Cs<sub>2</sub>Se<sub>2</sub>O<sub>5</sub> in P1; GGA-PBEsol; mean atomic volume 25.7 Å^3/atom
CdAs<sub>2</sub> in I4<sub>1</sub>22, [001] axis strained uniaxially by +1.6%; r²SCAN; mean atomic volume 25.5 Å^3/atom
LuAlNb<sub>2</sub>O<sub>8</sub> in Cm; r2SCAN+D3(BJ)-ATM; mean atomic volume 13.3 Å^3/atom
NbSe<sub>2</sub> in C2/m; HSE06+D3(BJ); mean atomic volume 19.9 Å^3/atom; vs expt.: NbSe2 (P-6m2): volume 21.56 Å³/atom (diffraction)
AuCd<sub>5</sub> in P-62m; PET-OMat-S (machine-learned potential) (remark: doubtful: it relaxed to a cell whose proportions differ from the given one's by over 8%); mean atomic volume 21.5 Å^3/atom
Lu<sub>5</sub>In in P4/mmm; r²SCAN; mean atomic volume 27.6 Å^3/atom
ZrRuNiGa in F-43m; r²SCAN; mean atomic volume 14.8 Å^3/atom
SnSi<sub>6</sub>C in Cm; BEEF-vdW; mean atomic volume 18.8 Å^3/atom
PbZn<sub>3</sub>S<sub>3</sub>Te in P3m1; PET-MAD-S 1.6 (machine-learned potential); mean atomic volume 25.0 Å^3/atom
MgAcGeBr in R-3m, P = 1 GPa; r2SCAN+D3(BJ); mean atomic volume 29.7 Å^3/atom
Ti<sub>2</sub>Rh in I4/mmm, biaxial ε<sub>∥</sub> = -1%, (100) plane; PET-MAD-S 1.6 (machine-learned potential); mean atomic volume 15.1 Å^3/atom
In2S3 in R-3c; GGA-PBEsol; mean atomic volume 22.0 Å^3/atom; vs expt.: volume 21.83 Å³/atom (diffraction)
NbWS<sub>3</sub>Se in P3m1; rVV10; mean atomic volume 20.0 Å^3/atom
TaWMoN3 in R3; HISS+SOC; mean atomic volume 10.1 Å^3/atom
ilmenite-type NaNbO<sub>3</sub>; PET-MAD-S 1.6 (machine-learned potential); mean atomic volume 12.8 Å^3/atom; vs expt.: volume 12.83 Å³/atom (diffraction)
ordered Cs<sub>0.5</sub>Na<sub>0.5</sub>H in R3m; GGA-PBEsol; mean atomic volume 21.1 Å^3/atom
Si<sub>3</sub>C in Pmn2<sub>1</sub>, biaxial ε<sub>∥</sub> = -1%, (100) plane; GGA-PBEsol; mean atomic volume 14.4 Å^3/atom
LiGeP in P3m1; vdW-DF3-opt1; mean atomic volume 18.7 Å^3/atom
Sn4AsBr5 in C2/m; PET-OMat-S (machine-learned potential); mean atomic volume 35.8 Å^3/atom
Zr<sub>4</sub>Al<sub>7</sub>B in P-6m2; PET-OMAD-S (machine-learned potential); mean atomic volume 16.9 Å^3/atom
Mg<sub>2</sub>CdZnO<sub>4</sub> in P4mm, biaxial ε<sub>∥</sub> = -3%, (001) plane; GGA-PBEsol; mean atomic volume 10.6 Å^3/atom
In<sub>4</sub>NAs<sub>3</sub> in P3m1; HISS; mean atomic volume 24.4 Å^3/atom
MgZrAuZn in F-43m; LDA; mean atomic volume 17.1 Å^3/atom
MgScSi<sub>2</sub> in P4/mmm; AM05; mean atomic volume 16.7 Å^3/atom
Ga<sub>4</sub>N<sub>3</sub>P in P3m1; HSE; mean atomic volume 13.3 Å^3/atom
ordered Ge<sub>0.75</sub>Si<sub>0.25</sub>C in P-6m2; GFN1-xTB (tight binding) (remark: doubtful: it relaxed to a cell whose proportions differ from the given one's by over 8%); mean atomic volume 18.4 Å^3/atom
GaAl<sub>2</sub>N<sub>3</sub> in Immm, P = 6 GPa; GGA-PBEsol; mean atomic volume 8.5 Å^3/atom
Mg2AgInSe4 in I-42m, +1.5% biaxial strain in the (100) plane; GGA-PBEsol; mean atomic volume 26.9 Å^3/atom
InFeF<sub>6</sub> in P-1; HSE; mean atomic volume 15.0 Å^3/atom
La2Cd4Zn2GaSn in C222; GGA-PBEsol; mean atomic volume 23.0 Å^3/atom
ScBiO<sub>3</sub> in Cc, biaxial ε<sub>∥</sub> = +1.5%, (001) plane; HSE; mean atomic volume 14.1 Å^3/atom; vs expt.: unstrained ScBiO3 (C2): volume 13.73 Å³/atom (diffraction)
AlB<sub>2</sub>PAs<sub>2</sub> in Imm2, P = 15 GPa; r²SCAN; mean atomic volume 14.2 Å^3/atom